| Crystal | System | Functional | Remark | Highest phonon wavenumber at q = 0 (without LO–TO splitting) [cm^-1] | experiment |
|---|---|---|---|---|---|
| wurtzite cadmium(II) sulfide | (10-10) in-plane biaxial strain of +2% | SevenNet-l3i5+D3(BJ) (machine-learned potential) | without LO-TO splitting | 281 | CdS (F-43m): highest zone-centre phonon = 246 cm⁻¹ (film, 4.1 nm, 100 K, in situ resonant Raman) |